{"compound": "ZnTe", "space_group": "F-43m", "method": "r²SCAN", "theoretical energy gap [eV]": 1.78, "experiment": "band gap = 2.2 eV (sphalerite)"}
{"compound": "ordered Cd0.5Zn0.5Se", "space_group": "P-4m2", "method": "HSE06", "theoretical energy gap [eV]": 1.80, "experiment": "Cd0.5Zn0.5Se (alloy, F-43m): band gap = 2.1 eV (experimental value quoted from Adachi's 2009 compilation)"}
{"compound": "B4MnVW2", "space_group": "Imm2", "method": "r²SCAN", "theoretical energy gap [eV]": 0.00}
{"compound": "Y7In3N2", "space_group": "I4/mmm", "method": "HSE06", "theoretical energy gap [eV]": 0.00}
{"compound": "La2SnO5", "space_group": "P21/c", "method": "HSE06", "theoretical energy gap [eV]": 3.38}
{"compound": "CdCu2SeSnTe3", "space_group": "Cm", "method": "HSE06", "theoretical energy gap [eV]": 0.65}
{"compound": "Ga4GeSb2Te", "space_group": "I-42m", "method": "HSE06 with spin-orbit coupling", "theoretical energy gap [eV]": 0.69}
{"compound": "AgAlCd2S4", "space_group": "I-4", "method": "HSE06", "theoretical energy gap [eV]": 2.38}
{"compound": "AgAlTe2", "space_group": "I-42d", "method": "evGW0", "theoretical energy gap [eV]": 2.47, "experiment": "band gap = 2.35 eV"}
{"compound": "orthorhombic terbium manganite", "method": "HSE06", "remark": "4f levels left out", "theoretical energy gap [eV]": 2.71, "experiment": "smallest direct gap = 1.7 eV (single crystal, 295 K, ellipsometry)"}
{"compound": "AsI5Sr4", "space_group": "C2/m", "method": "HSE06", "theoretical energy gap [eV]": 2.71}
{"compound": "sillimanite (Al2O5Si)", "method": "HSE06", "theoretical energy gap [eV]": 7.11, "experiment": "band gap = 9.1 eV (single crystal, XPS valence edge plus core-level electron energy loss onset)"}
{"compound": "O3PdV", "space_group": "P-1", "method": "r2SCAN+U", "theoretical energy gap [eV]": 0.55}
{"compound": "AlCTa2 MAX phase", "space_group": "P63/mmc", "method": "r²SCAN", "theoretical energy gap [eV]": 0.00, "experiment": "band gap = 0 eV (211 MAX phase, a metal, no gap)"}
{"compound": "ScTe5", "space_group": "P-1", "method": "HSE06", "theoretical energy gap [eV]": 0.69}
{"compound": "MgAl2O4", "space_group": "P21/m", "method": "HSE06", "theoretical energy gap [eV]": 6.52}
{"compound": "ZnAs2", "space_group": "P21/c", "method": "HSE06", "theoretical energy gap [eV]": 0.95, "experiment": "band gap = 0.92 eV"}
{"compound": "Ge4O9Sr", "space_group": "P321", "method": "HSE06", "theoretical energy gap [eV]": 5.21}
{"compound": "CuIn3Sb2Se2", "space_group": "P-4m2", "method": "TASK", "theoretical energy gap [eV]": 0.00}
{"compound": "langasite-type barium niobium gallium silicate", "method": "G0W0 with spin-orbit coupling", "theoretical energy gap [eV]": 6.00}
{"compound": "Cs2NaScI6", "space_group": "Fm-3m", "method": "HSE06", "theoretical energy gap [eV]": 3.37, "experiment": "optical gap = 3.1 eV (powder, diffuse reflectance)"}
{"compound": "Ge3O8Zn2", "space_group": "P4332", "method": "r2SCANh", "theoretical energy gap [eV]": 4.39}
{"compound": "monoclinic Ba2BiO6Ta", "method": "r2SCAN0", "theoretical energy gap [eV]": 4.49, "experiment": "Ba2BiO6Ta (R-3): band gap = 3.2 eV (film, 40 nm, optical absorption)"}
{"compound": "Sr12Al14O33", "space_group": "I-4", "method": "r2SCAN0", "theoretical energy gap [eV]": 3.77}
{"compound": "In2P4SnZn", "space_group": "I-42m", "method": "DD-r2SCANH with spin-orbit coupling", "theoretical energy gap [eV]": 1.52}
{"compound": "IrF4", "space_group": "Fdd2", "method": "HSE06", "theoretical energy gap [eV]": 1.81}
{"compound": "NiAs-type vanadium monophosphide", "space_group": "P63/mmc", "method": "r²SCAN", "theoretical energy gap [eV]": 0.00}
{"compound": "Fe5Pt3", "space_group": "Cmmm", "method": "r²SCAN", "theoretical energy gap [eV]": 0.00}
{"compound": "Ba2HoNbO6", "space_group": "Fm-3m", "method": "HSE06", "remark": "4f levels left out", "theoretical energy gap [eV]": 4.49}
{"compound": "Ti3GeO8", "space_group": "C222", "method": "r2SCANh", "theoretical energy gap [eV]": 3.69}
{"compound": "Sc2O2S", "space_group": "P63/mmc", "method": "an optimally tuned hybrid", "theoretical energy gap [eV]": 3.80}
{"compound": "B2KO6Sb", "space_group": "Cc", "method": "HSE06", "theoretical energy gap [eV]": 4.99}